Within WC, La2Au2GeSn in P3m1 (remark: doubtful) is found to have a density of states within about 0.2 eV of the Fermi level of 0.161 states/eV per atom.
Al2Ti4CN in P-3m1, No. 164 (-1% uniaxial deformation along [1-100]) was studied in PET-OMAD-S (machine-learned potential), where its energy relative to the unstrained cell equals 0.961 meV/atom and its uniaxial stress, positive in tension equals -2.344 GPa.
TaZrC2 in R-3m, No. 166 was studied in r2SCAN, where its density of states within about 0.2 eV of the Fermi level equals 0.267 states/eV per atom and its mean Fermi velocity equals 7.729 10⁵ m/s.
ordered In0.5Al1.5O3 in R-3, No. 148 was studied in MACE-MPA-0 (machine-learned potential), where its elastic constant C44 equals 88.67 GPa, its Poisson's ratio (Hill average) equals 0.288, its longitudinal speed of sound in a polycrystal equals 8.312 km/s, its transverse speed of sound in a polycrystal equals 4.535 km/s and its elastic Debye temperature equals 703.9 K.
Li2SbOF5 in P3_1, No. 144 was studied in HSE06@PBE, where its computed band gap equals 4.48 eV.
HfGeN2 in P4/mmm, No. 123 was studied in MACE-MPA-0 (machine-learned potential), where its elastic constant C44 equals 16.16 GPa, its Poisson's ratio (Hill average) equals 0.357, its longitudinal speed of sound in a polycrystal equals 4.881 km/s, its transverse speed of sound in a polycrystal equals 2.301 km/s and its elastic Debye temperature equals 337.8 K.
Within revTPSS, VMoNb2Se8 in Pm, No. 6 (remark: doubtful: it includes the strain energy of another functional's geometry) is found to have a formation energy of -0.54 eV/atom.
Within PET-OMAD-S (machine-learned potential), LiCuInS3 in Imm2 (at 3 GPa) is found to have a volume of 17.5 Å³/atom.
Within LDA, ZnPbSe2 in P3m1, No. 156 is found to have a hole mass (harmonic mean over directions) of 0.428 m_e.
Te2As2S in C2/m, No. 12 (+2.4% equibiaxial strain in (100)) was studied in LDA, where its energy relative to the unstrained cell equals 8.458 meV/atom and its mean in-plane stress, positive in tension equals 2.111 GPa.
Within PET-MAD-S 1.6 (machine-learned potential), MoTi3Si3Ge in Pm, No. 6 is found to have a shear modulus (Hill average) of 69.83 GPa, a Young's modulus (Hill average) of 177.6 GPa, a Poisson's ratio (Hill average) of 0.272, a longitudinal speed of sound in a polycrystal of 6.404 km/s, a transverse speed of sound in a polycrystal of 3.585 km/s and an elastic Debye temperature of 480.2 K.
Within TPSS, TiNbSr2O6 in P4/mmm, No. 123 is found to have a density of states within about 0.2 eV of the Fermi level of 0.213 states/eV per atom.
Ti2N2O in Cmc21 was studied in PBEsol, where its lowest optical phonon at the zone centre (negative if imaginary) equals 107.4 cm⁻¹, its mean electronic relative permittivity equals 6.026 and its long-wavelength refractive index (mean over directions) equals 2.455.
Within SCAN, Ni5Pt in Pmmm, No. 47 is found to have a net magnetic moment of 0.73 μB/atom.
Within PBE+D3(BJ), VSeClBr in Imm2, No. 44 is found to have a formation energy of -0.77 eV/atom.
Within r2SCAN, Ni2SrAs2 in P4/nmm, No. 129 (in the unit cell of SrPt2As2) is found to have a density of states within about 0.2 eV of the Fermi level of 0.702 states/eV per atom.
Within HSE06@PBE, LiBO2 in P21/c (-2.25% uniaxial strain along [001]) is found to have a computed band gap of 7.64 eV. When unstrained LiBO2 (P21/c) is measured, the optical gap is 7.56 eV (vacuum-UV transmission cutoff).
AlScBi2O6 in P-6m2, No. 187 was studied in PBEsol, where its bulk modulus equals 156 GPa.
Ga7PAs6 in R3, No. 146 was studied in PET-MAD-S 1.6 (machine-learned potential) (remark: without LO-TO splitting), where its highest zone-center phonon frequency equals 336 cm-1.
WMoTe4 in P-6m2 was studied in LDA, where its bulk modulus equals 46 GPa.
Within r2SCAN, Hf3PbSe8 in Cmmm, No. 65 (+1.5% uniaxial deformation along [010]) is found to have a density of states within about 0.4 eV of the Fermi level of 0.399 states/eV per atom.
SnZn3Pt3Sb in Pmm2, No. 25 was studied in LDA, where its computed band gap equals 0.00 eV.
graphite (C) in P63/mmc (-0.5% biaxial strain in the (0001) plane) was studied in r2SCAN+rVV10, where its volume equals 8.6 Å³/atom. Experimentally, unstrained C (P63/mmc) has a volume of 8.82 Å³/atom (diffraction).
InSc2 in P6_3/mmc, No. 194 (+1% equibiaxial strain in (11-20)) was studied in PBE, where its volume equals 23.6 Å³/atom.